{"compound": "hexagonal diamond Si", "space_group": "P63/mmc", "system": "-1.2% uniaxial strain along [1-100]", "method": "modified Tersoff (force field)", "atomic volume [Å3/atom]": 20, "experiment": "unstrained Si (Fd-3m): volume 20.02 Å³/atom (diffraction)"}
{"compound": "orthorhombic MnCoNi2", "space_group": "Pmmm", "system": "uniaxially strained by -0.8% along [100]", "method": "PBEsol", "atomic volume [Å3/atom]": 11}